DFT results

| formula | symmetry | functional | result | experiment |
|---|---|---|---|---|
| monoclinic NaSb | P21/c, monoclinic | HSEsol | formation energy from the elements -0.39 eV per atom | formation enthalpy -15.8 kcal/mol (monoclinic, 298 K) |
| Ti5Ge3 | P63/mcm | PET-OMat (a learned potential that was trained on PBE), at its own relaxed structure and not DFT's | formation energy from the elements -0.70 eV per atom | formation enthalpy -558.4 kJ/mol (powder, 298 K, Knudsen effusion mass spectrometry) |
| tetragonal WSi2 | I4/mmm, tetragonal | B3LYP | polycrystalline shear modulus G 190 GPa; effective isotropic Young modulus Y 439 GPa; ν_iso 0.155; elastic modulus C11 427 GPa; elastic modulus C12 97.6 GPa; elastic modulus C13 84.5 GPa | shear modulus 204 GPa, Young's modulus 468 GPa, Poisson's ratio 0.14, C11 442.8 GPa, C12 121.7 GPa, C13 81 GPa |
| chloropyromorphite (Pb5(PO4)3Cl) | - | DFT-HSE06 | formation energy from the elements -1.91 eV per atom | - |